{"formula": "LaBiAl2O6", "sg": "R3", "xc": "SG4", "remark": "without LO-TO splitting", "highest zone-center phonon [cm-1]": 739}
{"formula": "Zr5Cd", "sg": "Cmmm, orthorhombic", "xc": "PET-OMat-S (machine-learned potential)", "remark": "without LO-TO splitting", "highest zone-center phonon [cm-1]": 179}
{"formula": "ScPtPd2", "sg": "P4/mmm, tetragonal", "case": "at a pressure of 10 GPa", "xc": "r²SCAN", "remark": "without LO-TO splitting", "highest zone-center phonon [cm-1]": 240}
{"formula": "ordered Si0.5Ge0.5", "sg": "Pmma, orthorhombic", "experimental value": "Si0.5Ge0.5 (diamond-type random alloy, Fd-3m): highest zone-centre phonon = 490 cm⁻¹ (film, 300 K, Raman scattering)", "xc": "r²SCAN", "remark": "without LO-TO splitting", "highest zone-center phonon [cm-1]": 487}
{"formula": "ScSeF", "sg": "C2/m, monoclinic", "case": "(001) plane strained biaxially by +1.5%", "xc": "rVV10", "remark": "without LO-TO splitting", "highest zone-center phonon [cm-1]": 369}
{"formula": "ordered MgSe0.75Te0.25", "sg": "Cm, monoclinic", "case": "under uniaxial strain of +1% in the [010] direction, other dimensions fixed", "xc": "GGA-PBEsol", "remark": "without LO-TO splitting", "highest zone-center phonon [cm-1]": 299}
{"formula": "LuMoO4Br", "sg": "P-1, triclinic", "xc": "HSE", "remark": "without LO-TO splitting", "highest zone-center phonon [cm-1]": 990}
{"formula": "Pb2CdSe2Te", "sg": "P-3m1, trigonal", "xc": "GGA-PBEsol", "remark": "without LO-TO splitting", "highest zone-center phonon [cm-1]": 145}
{"formula": "Cd3ZnSe3Te", "sg": "Cm, monoclinic", "xc": "PET-OMAD-S (machine-learned potential)", "remark": "without LO-TO splitting", "highest zone-center phonon [cm-1]": 195}
{"formula": "ordered In0.5Ga0.5N", "sg": "P3m1, trigonal", "case": "at a pressure of 3 GPa", "xc": "r²SCAN", "remark": "without LO-TO splitting", "highest zone-center phonon [cm-1]": 678}
{"formula": "orthorhombic AgAlO2", "case": "under uniaxial strain of +4.5% in the [001] direction, other dimensions fixed", "experimental value": "unstrained AgAlO2 (3-layer polytype, R-3m): highest zone-centre phonon = 711 cm⁻¹ (powder, Raman)", "xc": "r²SCAN", "remark": "without LO-TO splitting", "highest zone-center phonon [cm-1]": 820}
{"formula": "MnGa4", "sg": "Pnnm, orthorhombic", "xc": "GGA-PBEsol", "remark": "not the ground state; without LO-TO splitting", "highest zone-center phonon [cm-1]": 262}
{"formula": "Sc2YAlN4", "sg": "P3m1, trigonal", "case": "cell parameters taken from Sc2InAlN4", "xc": "r²SCAN", "remark": "without LO-TO splitting", "highest zone-center phonon [cm-1]": 772}
{"formula": "H5NCl2", "sg": "Imm2, orthorhombic", "case": "at a pressure of 4 GPa", "xc": "DFT-LDA", "remark": "without LO-TO splitting", "highest zone-center phonon [cm-1]": 3104}
{"formula": "orthorhombic tridymite (SiO2)", "sg": "C2221", "case": "-2% uniaxial strain along [001]", "experimental value": "unstrained SiO2 (P42/mnm): highest zone-centre phonon = 966.2 cm⁻¹ (Raman)", "xc": "r²SCAN", "remark": "without LO-TO splitting", "highest zone-center phonon [cm-1]": 1264}
{"formula": "FeRuB2", "sg": "Imm2, orthorhombic", "xc": "r²SCAN", "remark": "without LO-TO splitting", "highest zone-center phonon [cm-1]": 877}
{"formula": "Sc2AuAl", "sg": "P4/mmm, tetragonal", "xc": "GGA-PBEsol", "remark": "without LO-TO splitting", "highest zone-center phonon [cm-1]": 268}
{"formula": "Li3CeBi2", "sg": "P-3m1, trigonal", "case": "(10-10) plane strained biaxially by -0.75%", "xc": "r²SCAN", "remark": "without LO-TO splitting", "highest zone-center phonon [cm-1]": 357}
{"formula": "CsNaPH", "sg": "P3m1, trigonal", "case": "at a pressure of 1 GPa", "xc": "GGA-PBEsol", "remark": "without LO-TO splitting", "highest zone-center phonon [cm-1]": 2162}
{"formula": "AgSO4", "sg": "P-1, triclinic", "case": "(010) plane strained biaxially by +1.5%", "experimental value": "unstrained AgSO4 (beta, monoclinic CuSO4-related, P21/c): highest zone-centre phonon = 1184 cm⁻¹ (powder, Raman spectroscopy)", "xc": "GGA-PBEsol", "remark": "without LO-TO splitting", "highest zone-center phonon [cm-1]": 1076}
{"formula": "RbLaSe2", "sg": "P-3m1, trigonal", "xc": "GGA-PBEsol", "remark": "without LO-TO splitting", "highest zone-center phonon [cm-1]": 167}
{"formula": "W2MoB2", "sg": "P4/mbm, tetragonal", "xc": "HSE", "remark": "without LO-TO splitting", "highest zone-center phonon [cm-1]": 614}
{"formula": "Nb6MoW3", "sg": "Amm2", "xc": "r²SCAN", "remark": "without LO-TO splitting", "highest zone-center phonon [cm-1]": 246}
{"formula": "CaCu2P2", "sg": "I4/mmm, tetragonal", "xc": "PET-OMat-S (machine-learned potential)", "remark": "without LO-TO splitting", "highest zone-center phonon [cm-1]": 381}